Calculations on CuSn5 [Cmmm] with GGA-PBEsol yield a formation energy of 0.06 eV/atom.
With PET-MAD-S 1.6+D3(BJ) (machine-learned potential), we obtain for CdHgZn2Se4 [Cm] (+2% uniaxial strain along [100], other dimensions held) a lowest optical phonon at the zone centre (negative if imaginary) of 26.42 cm⁻¹.
With revTPSS, we obtain for Pd3Ge [Pm-3m] a density of states within about 0.2 eV of the Fermi level of 0.292 states/eV per atom and a mean Fermi velocity of 2.222 10⁵ m/s.
Calculations on K2LiGaF6 [No. 225] (with the lattice vectors of K2LiAlF6) with r2SCANh yield a calculated smallest direct gap of 8.899 eV.
With HSE06 hybrid DFT, we obtain for SrPb2SnO [P4/mmm] a volume of 25.6 Å³/atom.
With rSCAN, we obtain for Sr3CaS3O [P4/mmm] an electron effective mass of 0.44 m_e.
Calculations on Cd3Zn3S2Se4 [No. 156] (ε_[1-100] = +0.8%, uniaxial) with Stillinger-Weber (force field) (remark: without LO-TO splitting) yield a highest zone-center phonon of 418 cm-1.
With GGA-PBEsol, we obtain for YCd [R-3m] a volume of 25.1 Å³/atom. In the lab, YCd (Pm-3m) shows a volume of 25.72 Å³/atom (diffraction).
With r2SCAN+D4, we obtain for Ba2Ga2Al2Se5S3 [No. 1] a hole mass (harmonic mean over directions) of 0.702 m_e and a highest zone-centre vibration of the computed cell of 457.3 cm⁻¹.
With r2SCAN+D3(BJ)-ATM, we obtain for TlInCl2F4 [No. 12] an electron effective mass of 0.55 m_e.
With GGA-PBEsol, we obtain for chalcopyrite-type ZGP (remark: doubtful) a static dielectric constant of 13.8. When ZnGeP2 (I-42d) is measured, the static permittivity is 11.48 (chalcopyrite).
Calculations on Sc6Au4AlIn [No. 139] with DFT-LDA (remark: doubtful: it includes the strain energy of another functional's geometry) yield a formation energy of -0.71 eV/atom.
Calculations on Lu2MnCo2 [No. 71] with PBEsol+SOC yield a magnetic moment of 0.52 μB/atom.
With r2SCAN meta-GGA, we obtain for CuAg2Ni3O6 [C2/m] (remark: doubtful) a shear modulus (Hill average) of 29.77 GPa, a Young's modulus (Hill average) of 84.50 GPa, a highest zone-centre vibration of the computed cell of 571.1 cm⁻¹, a Poisson's ratio (Hill average) of 0.419, a longitudinal speed of sound in a polycrystal of 5.377 km/s and a transverse speed of sound in a polycrystal of 2.003 km/s.
Calculations on Hf2CO [No. 123] with r2SCAN+SOC yield a density of states within about 0.2 eV of the Fermi level of 0.320 states/eV per atom.
Calculations on chalcopyrite-type CuPN2 (-1.6% isotropic strain within the (110) plane) with DFT-LDA yield an energy relative to the unstrained cell of 7.054 meV/atom and a mean in-plane stress, positive in tension of -7.718 GPa.
Calculations on Zn2SbBr [P-4m2] with HSE06 hybrid DFT yield a calculated smallest direct gap of 1.788 eV.
Calculations on PbBiO2F [No. 11] (ε_[001] = -1.5%, uniaxial) with r2SCAN meta-GGA yield a lowest optical phonon at the zone centre (negative if imaginary) of 49.94 cm⁻¹, a mean electronic relative permittivity of 4.634 and a long-wavelength refractive index (mean over directions) of 2.153.
Calculations on Zn4SeSPo2 [I-4] with r2SCAN meta-GGA (remark: without LO-TO splitting) yield a highest zone-center phonon of 279 cm-1.
Calculations on Fe5Ga [Cmmm] (+1.6% biaxial strain in the (001) plane) with r2SCAN meta-GGA yield a magnetic moment of 2.19 μB/atom.
With HSE06 hybrid DFT, we obtain for NaCuHgSnS4 [I-4] (on the lattice of AgCuHgSnS4) a calculated smallest direct gap of 1.377 eV.
Calculations on LiSnN [No. 186] with r2SCANh yield a calculated smallest direct gap of 2.531 eV.
With OFR2, we obtain for Ba2TaO4 [No. 139] (pressure: 2 GPa) a volume of 15.5 Å³/atom.
With DFT-LDA, we obtain for Ga3BP4 [No. 115] (+2.25% isotropic strain within the (001) plane) a lowest optical phonon at the zone centre (negative if imaginary) of 87.32 cm⁻¹.